* InB4N2Sb3 (space group R3m): rev-vdW-DF2 volume 15.3 Å³/atom
* MnFe₃Co₃Pt (space group P4mm, tetragonal), -2% biaxial strain in the (001) plane: HSE06 (remark: not the ground state; doubtful) volume 12.8 Å³/atom
* NbZrSTe₃ (space group P3m1, trigonal): LDA volume 23.9 Å³/atom
* AuAg₂Te₂ (space group C2/m, monoclinic): GGA-PBEsol volume 23.3 Å³/atom
* LiCoFeO3 (space group C2): PET-OMat-S (machine-learned potential) volume 9.2 Å³/atom
* ZnFe3S4 (space group P-43m): GGA-PBEsol (remark: not the ground state; doubtful) volume 14.8 Å³/atom
* CsK₃S₂ (space group P4̄m2, tetragonal): HSE06 volume 37.2 Å³/atom
* SiP₂O₆F₂ (space group P3̄, trigonal): HSE06+D3 volume 11.6 Å³/atom
* TiWNi2Si2 (space group P21/m), at 2.5 GPa: PET-OMat-S (machine-learned potential) volume 12.8 Å³/atom
* TiMn₂Fe₅ (space group I4/mmm, tetragonal), +3% biaxial strain in the (001) plane: GGA-PBEsol (remark: doubtful: it relaxed to a cell whose proportions differ from the given one's by over 8%) volume 11.2 Å³/atom
* LiRuBi2O6 (space group R3): GGA-PBEsol (remark: not the ground state) volume 12.3 Å³/atom
* Sc3RuCoAl3Ga (space group Pm), Pm order with 33% unlike pairs: PET-OMat-S (machine-learned potential) volume 17.0 Å³/atom
* Sr₃PbSn₂O₉ (space group P3̄m1, trigonal): r²SCAN volume 14.0 Å³/atom
* LiAlS₂ (space group R3m, rhombohedral): r²SCAN volume 17.2 Å³/atom
* C8H12 (space group C2/c), at 4 GPa: HSE06+D3(BJ) volume 6.6 Å³/atom; vs expt.: C8H12 (C2/c) at ambient pressure: volume 8.51 Å³/atom (103 K, diffraction)
* Ba₄BiO₆ (space group R3̄c, rhombohedral), +2.4% biaxial strain in the (10-10) plane: MACE-MPA-0 (machine-learned potential) volume 20.3 Å³/atom
* LiLuF4 (space group I41/a), started as C2/c: SevenNet-0+D3(BJ) (machine-learned potential) volume 11.5 Å³/atom
* Zr₃As₄ (space group I4̄3d, cubic), -2.4% uniaxial strain along [001]: SevenNet-0 (machine-learned potential) volume 19.6 Å³/atom
* Sn3GeSi8 (space group Cm), -0.75% uniaxial strain along [001]: PET-OMat-S (machine-learned potential) volume 25.8 Å³/atom
* Zn3InAlSe6 (space group R3), +1.5% biaxial strain in the (0001) plane: HSE06 volume 25.7 Å³/atom
* Ca₂FeN₂ (space group C2/m, monoclinic): GGA-PBEsol (remark: not the ground state) volume 14.7 Å³/atom
* Hf4Mn (space group I4/m): GGA-PBEsol volume 19.0 Å³/atom
* Ru2Pt7 (space group P-31m): LDA volume 14.4 Å³/atom
* Fe3Co4Pt3 (space group P3m1): GGA-PBEsol volume 12.4 Å³/atom
* Ni₆Pd₂Sn₃Sb (space group Pmm2, orthorhombic): GGA-PBEsol volume 15.8 Å³/atom
* Ba₂IrScO₆ (space group Fm3̄m, cubic): MS0 volume 13.6 Å³/atom
* PN₂Br₅ (space group P1, triclinic): PET-MAD-S 1.6+D3(BJ) (machine-learned potential) (remark: doubtful: the cell isn't fully relaxed) volume 32.6 Å³/atom
* Zn₂In₂GaGe (space group P1, triclinic): GGA-PBEsol volume 19.5 Å³/atom
* TiWS₂Se₂ (space group P3̄m1, trigonal): r2SCAN+D3(BJ) volume 19.8 Å³/atom
* BiAsTe3 (space group R3m): LDA volume 29.5 Å³/atom
* VNi₇Ge₂ (space group I4/mmm, tetragonal), at 2 GPa: AM05 volume 12.1 Å³/atom
* AgInSeTe (space group R3m, rhombohedral), -2.4% biaxial strain in the (0001) plane: GGA-PBEsol volume 29.6 Å³/atom